Computed values

BaPdC2O6 (R-3m)
functional: MACE-MPA-0 (machine-learned potential)
c11: 85.58 GPa
c12: 71.38 GPa
c13: 34.14 GPa
c33: 68.84 GPa
c44: -48.26 GPa

K₅AgO₂Se (P4/mmm), cell parameters taken from K₅AgO₂Po
functional: DFT (PBEsol)
me*: 0.49 mₑ

Ru₆In₅Sn (Cmmm)
functional: PET-OMat-S (machine-learned potential)
Voigt–Reuss–Hill shear modulus: 69.98 GPa
Young's modulus E in the Hill approximation: 183.0 GPa
isotropic Poisson ratio (VRH): 0.308
speed of sound (longitudinal, polycrystalline): 4.863 km/s
S-wave velocity of the polycrystalline material: 2.564 km/s
ΘD (elastic): 332.6 K

CoPt₅ (Amm2)
functional: r2SCAN meta-GGA
average DOS within approximately ±0.2 eV of the Fermi level: 0.965 states/eV per atom
spin polarization near the Fermi level: -16.97 %
largest on-site spin moment: 2.336 μ_B

AgInS₂ (Ama2)
functional: r2SCAN meta-GGA
ΔEf: -0.52 eV/atom

RhGa₂ (P4/mmm), cell parameters taken from CoGa₂
functional: SCAN
calculated VBM–CBM gap: 0.00 eV

SrCrO4 (Pnma)
functional: r2SCANh
calculated VBM–CBM gap: 3.65 eV
expt.: SrCrO4 (P21/c): optical gap = 2.45 eV (taken as an indirect gap, at an unstated temperature, by optical absorption, on a single crystal)

Cd₅ZnSSe₅ (P3m1)
functional: HSE06 hybrid DFT
calculated VBM–CBM gap: 1.57 eV

BaSrLaTaO₆ (Cm), -1.5% strain applied along the [001] axis
functional: HSE06 hybrid DFT
me*: 0.77 mₑ

NbC (P6̄m2), uniaxial strain ∥ [0001]: +1.6%, transverse dimensions constant
functional: SevenNet-0 (machine-learned potential)
strain-induced change in total energy: 5.510 meV/atom
uniaxial stress σ (positive in tension): 9.137 GPa

Hf₂PdN (Cmcm), +1% strain applied along the [100] axis
functional: DFT (PBEsol)
average DOS within approximately ±0.2 eV of the Fermi level: 0.640 states/eV per atom
strain-induced change in total energy: 1.045 meV/atom
uniaxial stress σ (positive in tension): 2.147 GPa

SrMg₂NiF₈ (P2/m), 120° spiral spin structure
functional: HSE06 hybrid DFT
net magnetization: 0.00 μB per atom

AuGaS₂ (P4₂/m)
functional: mBJ
reciprocal of the direction-averaged inverse hole effective mass: 1.432 mₑ

Sn₂SeTe (Pmn2₁), +1.6% strain applied along the [100] axis
functional: r2SCAN+rVV10
longest Sn–X distance (X = first-shell neighbor): 2.968 Å
mean strain normal to the load axis: -0.634 %

Sr2Pt4Si3 (I-4m2), -3% biaxial strain in the (100) plane
functional: HSE06 hybrid DFT
average DOS within approximately ±0.2 eV of the Fermi level: 0.385 states/eV per atom

In2GaAs3 (C2/m)
functional: PET-OMat-S (machine-learned potential)
average volume per atom: 23.1 Å³ per atom

ThCu₂Sb₂ (P3̄m1)
functional: OFR2
average volume per atom: 23.0 Å³ per atom

Rh₂Pt₃ (R3̄m)
functional: vdW-DF
average DOS within approximately ±0.2 eV of the Fermi level: 1.699 states/eV per atom

Zn₂Al (Immm)
functional: SevenNet-l3i5 (machine-learned potential)
remark: doubtful: it relaxed to a cell whose proportions differ from the given one's by over 8%
ΔEf: 0.00 eV/atom

Cd₂Zn₃S₂Te₃ (R3m)
functional: Stillinger-Weber (force field)
average volume per atom: 26.7 Å³ per atom

RbY₂TlSe₄ (P6̄m2), +1% isotropic strain within the (112̄0) plane
functional: r2SCAN meta-GGA
average volume per atom: 30.3 Å³ per atom

Na₂AgAsSeS₃ (Cm)
functional: r2SCAN meta-GGA
average volume per atom: 23.8 Å³ per atom

In₂BiS₄ (Imma), +4.5% strain applied along the [010] axis
functional: HSE06 hybrid DFT
remark: doubtful: the average over energy may be far from the value at the Fermi level itself, and can even change the other way
average DOS within approximately ±0.4 eV of the Fermi level: 0.222 states/eV per atom

brannerite-type ZnV₂O₆ (C2/m)
functional: PET-MAD-S 1.6 (machine-learned potential)
average volume per atom: 11.0 Å³ per atom
expt.: ZnV2O6 (C2): volume = 11.07 Å³/atom (diffraction)